Compound, Space group, System, Method, "max. ΔG_pbx (pH 14, 0.6 to 1.5 V) [eV/atom]", "max. dissolved or volatilized atom fraction (O and H not counted, pH 14, E = 0.6 to 1.5 V) [%]", "PBR based on oxygen-containing solid products at the largest decomposition driving force (pH 14, 0.6 to 1.5 V)"
HLuMn2O6, Cm, pH: 14, "a Pourbaix diagram (r²SCAN, with tabulated energies of ions and oxides)", 0.12, 67, 0.7